compound; space group; case; expt.; functional; remark; result
Ge₂Si; P3m1, #156; -2.25% biaxial strain parallel to (0001); -; r2SCAN; -; strain normal to the (0001) plane 0.799 %
KTlS3; Cmc21; -; -; PBEsol; -; formation energy -0.52 eV per atom
C54 TiSi₂; -; -; a = 4.8, b = 8.27, c = 8.55 Å (quoted from Rosenkranz and Frommeyer, on the paper's own axes), density = 4.07 g/cm³; r2SCAN; -; "lattice constant a 4.776 Å; lattice constant b 8.225 Å; lattice constant c 8.528 Å; density 4.125 g/cm³; mean distance to the nearest neighbour 2.529 Å; shortest distance from Ti to its first shell of neighbours 2.548 Å"
Mg₂CdZnO₄; R3m, #160; +3% uniaxial deformation along [0001]; -; HSE06; -; calculated smallest direct gap 2.853 eV
HfNi₄Au; F-43m, #216; -; -; r²SCAN+rVV10; -; density of states within about 0.2 eV of the Fermi level 0.592 states/eV per atom
PdCu₄Sb; F-43m, #216; +3.38% [001]/[110] shear strain; -; HSE06; without LO-TO splitting; highest zone-center phonon 313 cm⁻¹
ZrTiC₂; P-3m1, #164; -; -; PBEsol; -; volume 11.2 Å³ per atom
KRbCa₂AsSb; P4mm, #99; -; -; QSGW; -; calculated band gap 2.65 eV
ZrTa₂W₃; P2/m, #10; -; -; AM05; -; density of states within about 0.2 eV of the Fermi level 1.020 states/eV per atom
ZrV2B6; P6/mmm; -; -; HSE06; -; density of states within about 0.2 eV of the Fermi level 0.294 states/eV per atom
Sr₂Au₂AsP; Amm2, #38; -; -; LDA; doubtful: it includes the strain energy of another functional's geometry; energy of mixing from SrAuP and SrAuAs in the Cmc21 structure 1.507 meV/atom
Ti3MnFe2; P4/mmm; at 8 GPa; -; PBEsol; -; lowest optical phonon at the zone centre (negative if imaginary) 116.8 cm⁻¹
InGa₂BAs₂P₂; Cm, #8; -; -; PBEsol; -; volume 20.2 Å³ per atom
ReFeNi; P3m1, #156; -; -; HSE06; "not the ground state; doubtful; without LO-TO splitting"; highest zone-center phonon 263 cm⁻¹
Rb₂SeI₄; I4/mmm, #139; cell parameters taken from K₂SeI₄; -; r2SCAN; -; "lowest optical phonon at the zone centre (negative if imaginary) 23.60 cm⁻¹; mean electronic relative permittivity 4.159; long-wavelength refractive index (mean over directions) 2.039"
Ti2LiSb3; P-4m2; on the lattice of Ti2ZnSb3; -; LAK; -; density of states within about 0.2 eV of the Fermi level 0.620 states/eV per atom